Simulation summary

In experiments on unstrained CdS (cubic, F-43m), the density is 4.82 g/cm³. Calculations on cubic CdS (space group F-43m) (under biaxial strain of +1.5% in the (110) plane) with DFT-PBEsol yield a density of 4.765 g/cm³, a mean distance to the nearest neighbour of 2.536 Å, a shortest distance from Cd to its first shell of neighbours of 2.536 Å, a longest distance from Cd to its first shell of neighbours of 2.542 Å and a strain normal to the (110) plane of -1.498 %.

Calculations on Nb4VC2N3 (space group Cm) with DFT-PBEsol yield a volume of 10.4 Å³/atom.

Calculations on Ta3Si5 (space group Pmmm) with DFT-r2SCAN yield a volume of 15.2 Å³/atom.

With DFT-PBEsol, we obtain for ordered In0.25Ga0.25Al0.5N (space group Pm) (remark: without LO-TO splitting) a top optical phonon of 721 cm-1.

Calculations on ordered Cd1.5Zn1.5CS (space group Cmm2) with PET-MAD-S 1.6 (machine-learned potential) yield a volume of 17.5 Å³/atom.

Calculations on CsPbI3 (space group Pm-3m) (fixed CsPbBr3 cell) with DFT-r2SCAN yield a shear modulus (Hill average) of 13.29 GPa, a Young's modulus (Hill average) of 35.83 GPa, an elastic constant C11 of 92.67 GPa, an elastic constant C12 of 12.46 GPa and an elastic constant C44 of 4.92 GPa.

With r2SCAN+D3(BJ), we obtain for TaSnPt2Te8 (space group P2/m) (under biaxial strain of -0.75% in the (001) plane) a lattice constant a of 5.856 Å, a lattice constant b of 8.143 Å, a lattice constant c of 6.952 Å, a density of 8.569 g/cm³, a mean distance to the nearest neighbour of 2.751 Å and a shortest distance from Sn to its first shell of neighbours of 2.931 Å.

Experimentally, unstrained SiC (2H, P63mc) has a band gap of 3.2 eV. With DFT-HSE06, we obtain for 2H-SiC (under biaxial strain of +3% in the (0001) plane) a calculated band gap of 3.33 eV.

With DFT-PBE, we obtain for InBSb2 (space group P3m1) an energy of formation of 0.44 eV/atom.

Calculations on Ti6GaBSb (space group P-6) (at a pressure of 12 GPa) with DFT-PBEsol yield a density of states within about 0.2 eV of the Fermi level of 0.627 states/eV per atom.

Calculations on Mg3Ir (space group P63/mmc) (under biaxial strain of +3% in the (0001) plane) with DFT-PBEsol yield a strain normal to the (0001) plane of -1.122 %.

With DFT (LDA), we obtain for Sr2HfSnO6 (space group C2/m) a lowest optical phonon at the zone centre (negative if imaginary) of 73.49 cm⁻¹.

Calculations on MgZnO2 (space group I-42d) (-0.5% biaxial strain in the (100) plane) with DFT-PBEsol yield an energy relative to the unstrained cell of 0.204 meV/atom and a mean in-plane stress, positive in tension of -0.488 GPa.

Calculations on YSc4GaN6 (space group Cmmm) (+0.8% biaxial strain in the (010) plane) with DFT-r2SCAN yield a lattice constant a of 4.599 Å, a lattice constant b of 13.47 Å, a lattice constant c of 4.594 Å, a density of 4.932 g/cm³, a mean distance to the nearest neighbour of 2.215 Å and a shortest distance from Ga to its first shell of neighbours of 2.202 Å.

As measured, In0.5Al0.5N (alloy, wurtzite, P63mc) has an optical gap of 2.56 eV (film, sputtered on sapphire, degenerate n-type 10^20-10^21 cm-3, Burstein-Moss shifted). Calculations on ordered In0.5Al0.5N (space group P-6m2) with HSE06@PBE yield a calculated band gap of 1.79 eV.

As measured, unstrained TiFeO3 (ilmenite, R-3) has an ordered moment of 4 μB (for Fe). With DFT-PBE, we obtain for ilmenite TiFeO3 (space group R-3) (+4.5% shear strain between [1-100] and [0001]) a density of states within about 0.2 eV of the Fermi level of 0.353 states/eV per atom, a spin polarisation near the Fermi level of -100 % and a largest spin moment on one atom of 3.604 μB.

With rigid-ion Morse (force field), we obtain for cubic SrTiO3 (space group Pm-3m) (+0.8% biaxial strain in the (001) plane) an energy relative to the unstrained cell of 1.205 meV/atom and a mean in-plane stress, positive in tension of 1.973 GPa.

With vdW-DF, we obtain for gamma′-Ni3Al (space group Pm-3m) a volume of 11.9 Å³/atom.

As measured, NbFeSb (F-43m) has a band gap of 0.41 eV (room-temperature FTIR reflectance). Calculations on half-Heusler NbFeSb with DFT-HSE06 yield a calculated band gap of 1.23 eV.

Calculations on In3GaSbAs3 (space group R3m) (+1% biaxial strain in the (0001) plane) with r2SCAN+D3(BJ) (remark: doubtful: the gap is so narrow that the bands may be crossed or inverted) yield a calculated smallest direct gap of 0.082 eV.

With DFT-r2SCAN, we obtain for Pt2Si3 (space group P63/mmc) a volume of 15.9 Å³/atom.

With SCAN, we obtain for bcc Au a density of states at the Fermi level of 0.273 states/eV per atom, a mean Fermi velocity of 14.65 10⁵ m/s, an elastic constant C11 of 163.2 GPa, an elastic constant C12 of 168.8 GPa and an elastic constant C44 of 57.35 GPa.

Calculations on SrPbNd4O8 (space group Amm2) ((010) biaxial strain, ε∥ = +3%, ε⊥ = 0) with DFT-PBE yield a net moment of 0.86 μB/atom.

In the lab, Fe0.5Ni0.5 (alloy, Fm-3m) shows a saturation moment per atom of 1.65 μB (magnetisation). Calculations on NiFe (space group Pm-3m) with DFT-PBEsol yield a net moment of 1.68 μB/atom.

With GLLB-SC, we obtain for TlAlH4 (space group I4/mcm) (under biaxial strain of +4.5% in the (001) plane) a mean electron mass of 0.33 m_e.

Calculations on Hf3NbO8 (space group Cmmm) with SCAN (remark: doubtful: it includes the strain energy of another functional's geometry) yield an energy of formation of -3.48 eV/atom.

With r2SCAN+rVV10, we obtain for Hf2WVO8 (space group Cmmm) a volume of 11.8 Å³/atom.

Calculations on LuCdGe (space group P63/mmc) (fixed LuAuGe cell) with AM05 yield a density of states within about 0.2 eV of the Fermi level of 0.389 states/eV per atom.

Calculations on Ta2NbPS10 (space group Pmm2) (at a pressure of 0.5 GPa) with DFT (LDA) (remark: doubtful: the cell's symmetry or starting geometry may have kept it from a lower structure) yield a volume of 20.8 Å³/atom.

Calculations on BaBiO2Cl (space group Cmcm) with PET-MAD-S 1.6 (machine-learned potential) yield a shear modulus (Hill average) of 19.55 GPa and a Young's modulus (Hill average) of 50.62 GPa.

Calculations on Na3AsSe3 (space group P213) ((001) biaxial strain, ε∥ = +2.4%, ε⊥ = 0) with PET-MAD-S 1.6 (machine-learned potential) yield an energy relative to the unstrained cell of 3.990 meV/atom and a mean in-plane stress, positive in tension of 0.975 GPa.

Calculations on MgZnSnO4 (space group Pmma) with MACE-MPA-0 (machine-learned potential) yield a bulk modulus of 135 GPa.